formula	space group	method	result	measured
2H-GeSi	-	r2SCAN	conduction-band effective mass 0.27 m_0	-
ZrPd5	C2/m	r2SCAN	elastic stiffness constant C46 -2.4 GPa	-
Rh₆Ga₂B	Fm3̄m, #225	r2SCAN	real part of the dielectric function at 633 nm -0.55; optical dielectric constant (imaginary part, 633 nm) 35	-
YZr₂Cu₉	R3̄m, #166	r2SCAN	calculated bandgap 0.00 eV	-
Nb₁₂PdGa₃	Pmmm, #47	r2SCAN	intraband plasma frequency 2.89 eV; RMS Fermi velocity 2.03 ×10⁵ m/s; ρ0 × λ 13.3 ×10⁻¹⁶ Ω m²; plasma frequency along the direction where it is lowest 2.37 eV; largest principal plasma frequency 3.22 eV; product of bulk resistivity and mean free path (ρ0λ) along the optimal axis 11.0 ×10⁻¹⁶ Ω m²	-
RbPaPuO6	Imma	r2SCAN	shortest Pu–O bond length 2.04 angstrom; shortest Pa–O bond length 2.13 angstrom; shortest Rb–O bond length 3.16 angstrom	-
Zr3Si	Pnma	r2SCAN	cell volume per atom 20.9 Å^3/atom	-
LaY₃O₆	C2, #5	r²SCAN + SOC	spin splitting of the valence band 16 meV; spin-splitting energy ΔE (CB) 0.00 meV	-
Mg5Ag3	I4/mcm	r2SCAN	rigidity modulus 33.3 GPa; E-modulus 84.2 GPa; Poisson's ratio 0.27; mass density 4.78 g/cm^3; bulk modulus (K) 59.9 GPa; universal elastic anisotropy index 0.95	-
MgPtAsO₆	P3̄1c, #163	r2SCAN	Bader partial charge averaged over Mg sites 1.78 e; Bader partial charge averaged over Pt sites 1.80 e; Bader partial charge averaged over As sites 2.85 e; Bader partial charge averaged over O sites -1.07 e	-
HgHF3	P21/c	r2SCAN	energy separation ΔE to the next valence band 0.03 eV	-
cadmium telluromolybdate	P4̄2₁m, #113	r²SCAN+rVV10 shifted to the HSE06 gap	long-wavelength limit of the optical refractive index n∞ 2.16; ε_inf 4.68; RI at 589 nm 2.24; Δn (long-wavelength limit) 0.149; optical birefringence at 589 nm 0.176; constringence 22	size of the birefringence 0.2219 (at 1546.7 nm, optically negative, ordinary less extraordinary index)
Y4RhPt3	Pmm2	r2SCAN	interband part of Im ε(ω) at a photon energy of 0.5 eV 35; interband part of Im ε(ω) at a photon energy of 0.75 eV 26; interband part of Im ε(ω) at a photon energy of 1 eV 18; interband part of Im ε(ω) at a photon energy of 1.25 eV 19; interband part of Im ε(ω) at a photon energy of 1.5 eV 21; interband part of Im ε(ω) at a photon energy of 2 eV 18	-
Rb₃Fe₂H₉	P6₃/mmc, #194	r2SCAN	net magnetic moment μ 0.00 μ_B/atom	-
LaPtSi	I4₁md, #109	r2SCAN	interband part of Im ε(ω) at a photon energy of 3 eV 10; interband part of Im ε(ω) at a photon energy of 5 eV 8.4	-
WMo₂Fe	Cmmm, #65	r²SCAN + SOC	magneto-crystalline anisotropy energy density K_MCA 2.19 MJ/m³; magneto-crystalline anisotropy energy E_MCA 0.81 meV per magnetic atom	-